Simulation summary

| Crystal | Space group | Case | Method | Remark | Result | experimental value |
|---|---|---|---|---|---|---|
| Ga1 Lu1 O3 | Imm2, No. 44 | - | GGA-PBEsol | - | volume 11.0 Å³ per atom | - |
| Mn1 O6 Sr3 V1 | R-3c, No. 167 | - | PBE+U | - | net moment 0.36 μB per atom | - |
| cubic barium zirconate | Pm-3m, No. 221 | - | GGA-PBEsol | - | volume 14.7 Å³ per atom | volume 14.73 Å³/atom (diffraction) |
| Ba1 Bi1 Fe1 O6 Sr1 | F-43m, No. 216 | - | r²SCAN | doubtful | density of states within about 0.2 eV of the Fermi level 0.092 states/eV per atom; spin polarisation near the Fermi level 42.83 % | - |
| molybdenum trioxide | - | two-dimensional crystal, +0.75% equibiaxial in-plane strain | GGA-PBEsol | doubtful | calculated band gap 1.77 eV | - |
| Fe3Co3Ga2C | P4mm | at 6 GPa | rSCAN | - | density of states within about 0.2 eV of the Fermi level 0.581 states/eV per atom; spin polarisation near the Fermi level -15.39 %; largest spin moment on one atom 2.751 μB | - |
| ordered Mg0.5Zn0.5O | R-3m, No. 166 | biaxial ε∥ = -1.5%, (0001) plane | GGA-PBEsol | - | strain normal to the (0001) plane 0.941 % | - |
| Hf3 O8 W1 | Cmmm, No. 65 | lattice fixed to that of WTi3O8 | RPBE | doubtful: the average over energy may be far from the value at the Fermi level itself, and can even change the other way | density of states within about 0.4 eV of the Fermi level 0.428 states/eV per atom | - |
| CrBO3 | R-3c | spins alternating (0001) planes | GGA-PBEsol | - | net moment 0.00 μB per atom | - |
| Rh1 Ru1 | C2, No. 5 | biaxial ε∥ = +0.5%, (010) plane | r²SCAN | - | lattice constant a 8.166 Å; lattice constant b 4.675 Å; lattice constant c 5.096 Å; density 12.33 g/cm³; mean distance to the nearest neighbour 2.659 Å; shortest distance from Ru to its first shell of neighbours 2.656 Å | - |
| Al3 As1 P2 | P3m1, No. 156 | - | GFN1-xTB (tight binding) | - | bulk modulus 69 GPa | - |
| LiAu2SbI6 | P4/m | - | PBE+D3(BJ) | - | energy of formation -0.24 eV per atom | - |
| Fe7Ni | C2/m | +0.8% uniaxial strain along [100] | GGA-PBE | - | lattice constant a 4.987 Å; lattice constant b 16.16 Å; lattice constant c 2.467 Å; density 7.973 g/cm³; mean distance to the nearest neighbour 2.466 Å; shortest distance from Ni to its first shell of neighbours 2.467 Å | - |
| L12 VPt3 | - | lattice fixed to that of FePt3 | DFT-LDA | - | density of states within about 0.2 eV of the Fermi level 1.065 states/eV per atom; mean Fermi velocity 2.719 10⁵ m/s; spin polarisation near the Fermi level 72.66 %; largest spin moment on one atom 1.326 μB | unstrained VPt3 (phase not stated): ordered moment 1 μB (for V, 1.7 K, atomically ordered) |
| Al5PAs4 | Cm | on the lattice of Ga5PAs4 | PBE0 | - | calculated smallest direct gap 3.634 eV | - |
| galena (lead sulfide) | - | 2 GPa | WC | doubtful: the gap is so narrow that the bands may be crossed or inverted | calculated band gap 0.06 eV | PbS (Fm-3m) at ambient pressure: band gap 0.41 eV (direct) |
| Mo1 O9 Re2 | P4/mmm, No. 123 | - | MACE-MPA-0 (machine-learned potential) | - | lowest optical phonon at the zone centre (negative if imaginary) -130.1 cm⁻¹ | - |
| γ-Si3N4 | Fd-3m | - | SevenNet-l3i5+D3(BJ) (machine-learned potential) | - | shear modulus (Hill average) 247.8 GPa; Young's modulus (Hill average) 606.5 GPa; elastic constant C11 582.4 GPa; elastic constant C12 258.4 GPa; elastic constant C44 329.4 GPa | shear modulus 148 GPa (γ, spinel, nanoindentation), Young's modulus 583.8 GPa (cubic spinel (gamma), ceramic, Brillouin scattering) |
| SrSc2SnO6 | R32 | - | GGA-PBEsol | - | volume 12.8 Å³ per atom | - |
| Mo1 P3 Ta1 W1 | Amm2, No. 38 | - | r2SCAN+rVV10+SOC | - | density of states within about 0.2 eV of the Fermi level 0.399 states/eV per atom | - |
| Bi1 Ge1 Sb3 Te7 | P3m1, No. 156 | - | DFT-LDA | doubtful: the gap is so narrow that the bands may be crossed or inverted | calculated band gap 0.03 eV | - |
| C1 Ge1 Si4 | P3m1, No. 156 | - | PET-MAD-S 1.6 (machine-learned potential) | - | shear modulus (Hill average) 62.31 GPa; Young's modulus (Hill average) 155.9 GPa; elastic constant C11 173.9 GPa; elastic constant C12 55.55 GPa; elastic constant C13 60.57 GPa; elastic constant C33 255.0 GPa | - |
| ordered GaAs0.75P0.25 | Cm, No. 8 | biaxial ε∥ = -1%, (001) plane | GGA-PBEsol | - | lattice constant a 14.56 Å; lattice constant b 3.913 Å; lattice constant c 6.852 Å; density 5.114 g/cm³; mean distance to the nearest neighbour 2.395 Å; shortest distance from Ga to its first shell of neighbours 2.364 Å | - |
| La1 Na1 O6 Zr2 | I-42m, No. 121 | biaxial ε∥ = -3%, (001) plane | GGA-PBE | - | strain normal to the (001) plane 2.136 % | - |
| Ag4 Al5 Cu1 | P-6m2, No. 187 | - | revPBE | - | density of states within about 0.2 eV of the Fermi level 0.275 states/eV per atom | - |
| cesium niobate | Amm2, No. 38 | - | MACE-MPA-0 (machine-learned potential) | - | energy of formation -2.47 eV per atom | - |
| iron monophosphide | P63/mmc, No. 194 | - | DFT-LDA | - | volume 11.3 Å³ per atom | FeP (Pna21): volume 11.65 Å³/atom (diffraction) |
| GdB3O6 | C2/c | - | TPSS | - | volume 9.9 Å³ per atom | volume 9.81 Å³/atom (diffraction) |
| wurtzite gallium antimonide | P63mc, No. 186 | - | GGA-PBEsol | - | volume 28.6 Å³ per atom | - |
| magnesium tin nitride | P3m1, No. 156 | - | PBE+D3(BJ) | without LO-TO splitting | top optical phonon 642 cm⁻¹ | - |
| As2 Cr1 Fe1 | P-3m1, No. 164 | biaxial ε∥ = +0.5%, (0001) plane | GGA-PBE | - | lattice constant a 3.661 Å; lattice constant c 5.213 Å; density 7.072 g/cm³; mean distance to the nearest neighbour 2.454 Å; shortest distance from As to its first shell of neighbours 2.422 Å; longest distance from As to its first shell of neighbours 2.548 Å | - |
| Co1 Ni1 Pt2 | Pmm2, No. 25 | - | EAM (force field) | without LO-TO splitting | top optical phonon 252 cm⁻¹ | - |